{"compound": "ScYN₂ (110) surface", "space_group": "#123", "system": "14.1 Å thick film", "method": "vdW-DF-C09", "work function [eV]": 3.08}
{"compound": "CuPt-type GaAs₀.₅Sb₀.₅ (112̄0) surface", "system": "4.2 Å thick film", "method": "DFT (LDA)", "EA [eV]": 3.93}
{"compound": "AgCu₂Sn", "system": "(100)-oriented film, approximately 9 Å thick, indexed in the ordered unit cell, with Al on the outermost Sn sites", "method": "DFT-r2SCAN", "work function [eV]": 4.65}
{"compound": "HfTiSbP", "space_group": "#186", "system": "arsenic atom occupying a phosphorus lattice site, 1-in-8 replacement", "method": "DFT-PBE", "cell parameter a [angstrom]": 3.741, "lattice constant c [angstrom]": 12.92, "average distance from the dopant site to its 6 nearest neighbors [angstrom]": 2.605, "per-atom volume change ΔV/V_0 [%]": 0.750}
{"compound": "In₂AlN₃", "space_group": "#156", "system": "oxygen atom occupying a nitrogen lattice site (site 6 of 6), 1-in-18 replacement", "method": "DFT-r2SCAN", "remark": "doubtful", "substitution energy E_sub [eV]": -1.60}
{"compound": "clinopyroxene MgGeO3", "space_group": "C2/c", "system": "(001) surface, 10.2 Å film", "method": "vdW-DF2", "IP [eV]": 6.48}
{"compound": "Ta₂Se₈I", "space_group": "#97", "method": "DFT-PBE", "remark": "doubtful: it includes the strain energy of another functional's geometry", "formation enthalpy [eV/atom]": -0.54}
{"compound": "Al₂GaP₂As", "space_group": "#44", "system": "neutral gallium-on-arsenic antisite, 30-site supercell", "method": "DFT-PBEsol", "remark": "doubtful: the moment doesn't fit the electron count, so bands are partly filled on this k-mesh", "total spin moment m_s of the cell [μB]": 0.642, "maximum local spin moment [μB]": 0.091}
{"compound": "ordered Ga₁.₅Al₀.₅O₃", "space_group": "#146", "system": "neutral aluminum-on-gallium antisite (site 3 of 3), 40-atom cell, μ_i = μ_i(pure element)", "method": "DFT-PBE", "formation energy [eV]": -2.88}
{"compound": "6H-SiC", "space_group": "P63mc", "system": "In substituting for Si (site 3 of 3), 1 in 24", "method": "DFT (LDA)", "remark": "doubtful: it includes the strain energy of another functional's geometry", "substitution energy E_sub [eV]": 4.40}
{"compound": "Cu2O", "space_group": "Pn-3m", "system": "(111) surface, 4.9 Å film", "method": "DFT-PBEsol", "IP [eV]": 5.22, "measured": "ionisation energy = 5.78 eV ((111) face, 90 K, 6 eV laser photoemission)"}
{"compound": "1T-titanium diselenide", "system": "zirconium atom occupying a titanium lattice site, 1-in-9 replacement", "method": "optB88-vdW", "remark": "doubtful: it includes the strain energy of another functional's geometry", "substitution energy E_sub [eV]": -0.64}
{"compound": "MgCd2SeTe2", "space_group": "P3m1", "system": "Br substituting for Se, 1 in 4", "method": "DFT-r2SCAN", "calculated width of the largest electronic gap close to E_F [eV]": 0.919, "calculated E_LUMO − E_HOMO [eV]": 0.000}
{"compound": "beta-nickel diarsenide", "system": "cobalt atom occupying a nickel lattice site, 1-in-8 replacement", "method": "DFT-r2SCAN", "remark": "doubtful: the k-mesh, or the interpolation on it, may be too coarse", "cell parameter a [angstrom]": 4.773, "lattice constant c [angstrom]": 3.518}
{"compound": "WSSe", "space_group": "#187", "system": "neutral sulfur vacancy (site 2 of 2), 36-site supercell", "method": "HSE06@PBE", "calculated width of the largest electronic gap close to E_F [eV]": 0.904, "calculated E_LUMO − E_HOMO [eV]": 0.904, "measured": "WSSe (P3m1): optical gap = 1.89 eV (film, 1 layer, 4 K, reflectance contrast and photoluminescence)"}
{"compound": "TaNbO5", "space_group": "Cm", "system": "(010) surface, 3.9 Å film", "method": "DFT-r2SCAN", "IP [eV]": 7.06}
{"compound": "MnP-type nickel monosilicide (001) surface", "space_group": "#62", "system": "8.3 Å thick film", "method": "DFT-PBE", "remark": "doubtful: it includes the strain energy of another functional's geometry", "γ_surf [J m⁻²]": 1.91}
{"compound": "ordered InP₀.₂₅As₀.₇₅", "space_group": "#121", "system": "neutral arsenic vacancy (site 2 of 2), 32-site supercell", "method": "DFT-PBE", "average outward relaxation of the first-neighbor shell around the defect [angstrom]": -0.071, "largest host-atom relaxation distance [angstrom]": 0.563}
{"compound": "hexagonal La2O3", "space_group": "P-3m1", "system": "(0001) surface, 12.4 Å film", "method": "r²SCAN+rVV10", "EA [eV]": 1.42, "measured": "La2O3 (P-3m1): electron affinity = 1.9 eV"}
{"compound": "PdNiSi₂ (001) surface", "space_group": "#11", "system": "17.5 Å thick film", "method": "MACE-MPA-0 (machine-learned potential)", "γ_surf [J m⁻²]": 1.56}
{"compound": "NiAgCu2", "space_group": "P-3m1", "system": "(10-10) surface, 6.9 Å film", "method": "DFT (LDA)", "density of states N(E) averaged over approximately E_F ± 0.2 eV [states/eV per atom]": 0.719}
{"compound": "Ge₁₀SiCP₁₂", "system": "atomically thin sheet", "method": "DFT-PBE", "remark": "doubtful: it includes the strain energy of another functional's geometry", "mixing enthalpy ΔH_mix with respect to Ge₅SiP₆ and Ge₅CP₆ in the same 2D structure [meV/atom]": -5.774}
{"compound": "ordered Hf₀.₂₅Zr₀.₇₅O₂ (001) surface", "space_group": "#71", "system": "6.9 Å thick film", "method": "AM05", "calculated minimum direct band gap [eV]": 3.607}
{"compound": "Mg5ZnO6", "space_group": "C2/m", "system": "Cl substituting for O (next to 5 Mg and 1 Zn), 1 in 12", "method": "DFT-PBE", "cell parameter a [angstrom]": 16.13, "unit-cell edge length b [angstrom]": 3.110, "lattice constant c [angstrom]": 5.349, "average distance from the dopant site to its 6 nearest neighbors [angstrom]": 2.406, "per-atom volume change ΔV/V_0 [%]": 9.407}
{"compound": "Fe₂CoNiB₂ (110) surface", "space_group": "#42", "system": "3.6 Å thick film", "method": "DFT-PBEsol", "magnetic moment per atom [μ_B/atom]": 0.95}
{"compound": "SnBiSbTe4", "space_group": "R3m", "system": "neutral Sb-on-Sn antisite, 28-atom cell, from the pure elements", "method": "rev-vdW-DF2", "formation energy [eV]": 0.91}
{"compound": "InGa5Se3S3", "system": "sheet", "method": "DFT-PBEsol", "mixing enthalpy ΔH_mix with respect to In₂SeS and Ga₂SeS in the same 2D structure [meV/atom]": 6.982}
{"compound": "Cu₂CdSiSe₄", "space_group": "#82", "system": "neutral cadmium vacancy, 32-atom cell, μ_i = μ_i(pure element)", "method": "DFT-PBE", "formation energy [eV]": 1.51}
{"compound": "Ru2PAs", "space_group": "Pmn21", "method": "PW91", "density of states N(E) averaged over approximately E_F ± 0.2 eV [states/eV per atom]": 0.583}
{"compound": "epsilon-Ag₃Sn", "space_group": "#59", "method": "PET-OMat-S (machine-learned potential)", "V/N [A^3/atom]": 19.5, "measured": "volume = 18.49 Å³/atom (diffraction)"}
{"compound": "niobium subcarbide", "system": "(101̄0)-oriented film, ~11 Å thick, outermost Nb replaced by Ti", "method": "DFT-PBE", "work function [eV]": 3.08}
{"compound": "titanium monoselenide (001) surface", "space_group": "#62", "system": "9.3 Å thick film", "method": "DFT-PBEsol", "density of states N(E) averaged over approximately E_F ± 0.2 eV [states/eV per atom]": 1.393}